- Co2MoTi3 in Cmmm: PET-OMat-S (machine-learned potential) mean atomic volume 14.0 A^3/atom
- S2Se2SnZr in C2/m: rev-vdW-DF2 (remark: doubtful: it relaxed to a cell whose proportions differ from the given one's by over 8%) mean atomic volume 24.5 A^3/atom
- CsCl-type CaPd in Pm-3m: PBEsol mean atomic volume 20.9 A^3/atom
- GeMgPb2S2Se2 in C2: PET-OMat-S (machine-learned potential) mean atomic volume 24.7 A^3/atom
- N2SrTi in P4/nmm: PBEsol mean atomic volume 14.2 A^3/atom
- Ni4PdPt3Sn8 in I4mm: PET-OMat-S (machine-learned potential) mean atomic volume 18.5 A^3/atom
- BaClSbSr in R3m: HSE06 mean atomic volume 38.0 A^3/atom
- BiO6SnSr2 in Fm-3m: PBEsol mean atomic volume 14.7 A^3/atom
- AuFe3N in Pm-3m: PBEsol mean atomic volume 11.2 A^3/atom
- Cs2MgSn in Cmcm: PBEsol+D3 mean atomic volume 44.2 A^3/atom
- C2Mo2NbW in P2_1: PBEsol mean atomic volume 12.6 A^3/atom
- CGe2Si2 in Imm2: r²SCAN mean atomic volume 17.0 A^3/atom
- Cu2Sb2Se5 in C2/m: vdW-DF2 mean atomic volume 28.9 A^3/atom
- Y2Re3NiSi4 in P-4m2: r²SCAN mean atomic volume 16.5 A^3/atom
- ordered BaAgCuSe0.5S1.5 in Cm: r²SCAN+SOC mean atomic volume 22.6 A^3/atom
- Ag3Nb in Fm-3m: r²SCAN mean atomic volume 17.3 A^3/atom
- Mn10FeOs in P1: SevenNet-l3i5 (machine-learned potential) mean atomic volume 11.3 A^3/atom
- CNiS2Sb2 in Cm: PET-OMat-S (machine-learned potential) (remark: doubtful) mean atomic volume 18.8 A^3/atom
- AgCuGa2Se4 in I-4: B3LYP mean atomic volume 24.9 A^3/atom
- Ag3AuSn in Cm: r²SCAN mean atomic volume 18.6 A^3/atom
- MgNi2Ta in P4/mmm: PBEsol mean atomic volume 14.6 A^3/atom
- AgGe2Hf in P4/nmm: PET-OMat-S (machine-learned potential) mean atomic volume 18.1 A^3/atom
- CGe10SiSn4 in P1: r²SCAN mean atomic volume 23.8 A^3/atom
- ordered CdSiAs1.5P0.5 in C2: r²SCAN mean atomic volume 23.2 A^3/atom
- Bi3Hf2Sb3 in Cm: HISS mean atomic volume 25.9 A^3/atom
- cubic perovskite O3RuSr: MS2 mean atomic volume 12.2 A^3/atom; vs lab value: O3RuSr (Pnma): volume 12.08 Å³/atom (diffraction)
- Au8FeMnZn6 in I4/mmm: PBEsol mean atomic volume 15.2 A^3/atom
- CoNb2Rh in P4/mmm: r²SCAN mean atomic volume 14.7 A^3/atom
- BiCu6SbSe8 in Amm2: r²SCAN mean atomic volume 23.2 A^3/atom
- Ba3O3Sr in R3m: PBEsol mean atomic volume 29.4 A^3/atom
- Pt2Se10Ta2Ti in Cm: rVV10 mean atomic volume 22.7 A^3/atom
- La2PtCuGe4 in Amm2: r²SCAN mean atomic volume 20.7 A^3/atom